Task: estimate the LDA result for rhombohedral Cu₃Zr₂Si (R-3m).
Answer: calculated energy gap 0.0 eV

Q: What does revTPSS give for Mg3ZnO4 (Pm-3m) (-1% biaxial strain in the (001) plane)?
A: The calculated energy gap is 2.3 eV.

Task: estimate the LDA result for orthorhombic Al₃Ga₂P₃As₂ (Imm2).
Answer: calculated energy gap 1.4 eV

Q: What does LDA give for monoclinic GaIn₃TeSeS₂ (Pm) (remark: doubtful: it relaxed to a cell whose proportions differ from the given one's by over 8%)?
A: The calculated energy gap is 0.5 eV.

Task: estimate the HSE06 result for cubic VTl₃Se₄ (I-43m).
Answer: calculated energy gap 2.4 eV

Task: estimate the RS-DDH result for tetragonal PbCs₂Cl₄Br₂ (I4/mmm) (in the Cs₂GeCl₄Br₂ lattice).
Answer: calculated energy gap 3.2 eV

Q: What does LDA give for hexagonal AlCu₂Nb (P6₃/mmc)?
A: The calculated energy gap is 0.0 eV.

Q: What does PBEsol give for orthorhombic Ta₂CdO₆ (Imm2) (in the ZnTa₂O₆ lattice)?
A: The calculated energy gap is 2.9 eV.

Task: estimate the optPBE-vdW result for tetragonal RbCs₃Se₂ (P-4m2).
Answer: calculated energy gap 1.5 eV

Q: What does HSE06 give for tetragonal Mo₃Hf (P4/mmm)?
A: The calculated energy gap is 0.0 eV.

Q: What does HISS give for cubic Ga₄Sb₃P (P-43m) (-1.5% uniaxial strain parallel to [111])?
A: The calculated energy gap is 0.7 eV.

Task: estimate the HSEsol result for cubic AuRb₂Cl (Fm-3m).
Answer: calculated energy gap 3.9 eV

Q: What does mBEEF give for LaSc2NC2 (P-3m1)?
A: The calculated energy gap is 0.0 eV.

Experimentally, unstrained La4Se3O4 (Amm2) has a band gap of 1.89 eV (diffuse reflectance).
Task: estimate the HISS result for orthorhombic La₄Se₃O₄ (Amm2) (ε_biax = -0.8% in the (010) plane).
Answer: calculated energy gap 2.3 eV

Q: What does HSE06 give for hexagonal AlPdLa (P-6m2) (in the LaPdGa lattice)?
A: The calculated energy gap is 0.0 eV.

Q: What does HSE12s give for orthorhombic Cu₂GeS₂Te (Imm2) (+2% axial strain along [010] at fixed cross-section)?
A: The calculated energy gap is 1.1 eV.

Task: estimate the PBEsol result for Ba3CoO6 (C2/m) (on the lattice of Ba3IrO6).
Answer: calculated energy gap 0.0 eV

Task: estimate the mBEEF result for cubic CuNi₄Sc (F-43m) (under 6 GPa).
Answer: calculated energy gap 0.0 eV

Q: What does AK13 give for hexagonal TlKO₂ (P6₃/mmc) (in the KInO₂ lattice)?
A: The calculated energy gap is 2.2 eV.

Task: estimate the optB86b-vdW result for Ti4Zn (I4/mmm) (-1.2% biaxial strain in the (100) plane).
Answer: calculated energy gap 0.0 eV

Q: What does r2SCAN+D3(BJ) give for WMo3Se8 (P-6m2) (-1.5% uniaxial strain along [11-20])?
A: The calculated energy gap is 1.0 eV.

Q: What does r2SCAN give for orthorhombic BeRbCl₃ (Cmc2₁)?
A: The calculated energy gap is 6.1 eV.

In experiments on Mg2GeO4 (spinel, Fd-3m), the optical gap is 5.1 eV (film, spectroscopic ellipsometry).
Task: estimate the QSGW result for cubic Mg₂GeO₄ (Fd-3m) (+3% uniaxial strain parallel to [001]).
Answer: calculated energy gap 7.3 eV

Task: estimate the HSEsol result for orthorhombic AuCuLaGe₂ (F222).
Answer: calculated energy gap 0.0 eV

Q: What does HSE06 give for rhombohedral PbIn₂Au₂Sb (R3m)?
A: The calculated energy gap is 0.0 eV.

Task: estimate the GW (G0W0 from r2SCAN) result for Zn5S4Te (R3m) (at 3 GPa).
Answer: calculated energy gap 1.5 eV

Q: What does PBEsol+DMFT give for HfTi2SSe5 (P3m1) (on the lattice of HfSn2SSe5)?
A: The calculated energy gap is 0.3 eV.

Task: estimate the HISS+SOC result for trigonal RhIrBaO₆ (P312) (-1% uniaxial strain parallel to [0001]) (remark: doubtful).
Answer: calculated energy gap 0.3 eV

Q: What does HSE06 give for tetragonal PbZr₂HfO₈ (I-42m) (under 5 GPa)?
A: The calculated energy gap is 3.7 eV.

Task: estimate the HSE06 result for Cr3N2 (R-3m) (-2.4% uniaxial strain along [1-100]).
Answer: calculated energy gap 0.0 eV

As measured, AlGa2N3 (alloy, P63mc) has a band gap of 4.09 eV (film, photoluminescence peak).
Task: estimate the DD-r2SCANH result for trigonal AlGa₂N₃ (P3m1).
Answer: calculated energy gap 4.2 eV

Q: What does DD-RSH-CAM give for rhombohedral ZnNa₄P₂ (R-3m)?
A: The calculated energy gap is 2.0 eV.